First-principles data

Task: estimate the optB86b-vdW result for GeCO4 (Cc) (remark: doubtful: it includes the strain energy of another functional's geometry).
Answer: E_form -1.3 eV atom⁻¹

Q: What does DFT-PBEsol give for PbSiCSn (P3m1)?
A: The E_form is 0.7 eV atom⁻¹.

Task: estimate the DFT-PBE result for VPtNi (Pmmm) (remark: doubtful: it includes the strain energy of another functional's geometry).
Answer: E_form -0.4 eV atom⁻¹

Task: estimate the RPBE result for CsCl-type CaCd.
Answer: E_form -0.4 eV atom⁻¹

Task: estimate the r2SCAN+rVV10 result for In2GaFeTe6 (P-6m2) (remark: doubtful: it includes the strain energy of another functional's geometry).
Answer: E_form -0.1 eV atom⁻¹

Q: What does PET-OMAD-S (machine-learned potential) give for YIn2AlN4 (I-4m2)?
A: The E_form is -0.6 eV atom⁻¹.

Task: estimate the DFT-PBEsol result for In4BP3As2 (R3m).
Answer: E_form 0.1 eV atom⁻¹

Task: estimate the AM05 result for InAl4Sb5 (R3m) (remark: doubtful: it includes the strain energy of another functional's geometry).
Answer: E_form -0.1 eV atom⁻¹

Task: estimate the rSCAN result for PtAu (R-3m).
Answer: E_form 0.0 eV atom⁻¹

Q: What does PET-OMat-S+D3(BJ) (machine-learned potential) give for SrReH9 (P63/mmc)?
A: The E_form is -0.3 eV atom⁻¹.

Task: estimate the PW91 result for KHV2O6 (R3) (remark: doubtful: it includes the strain energy of another functional's geometry).
Answer: E_form -2.0 eV atom⁻¹

Task: estimate the DFT-r2SCAN result for TiCu (P63/mmc) (remark: doubtful: it includes the strain energy of another functional's geometry).
Answer: E_form 0.2 eV atom⁻¹
In the lab, TiCu (P4/nmm) shows a formation enthalpy of -22.25 kJ/mol (calorimetry).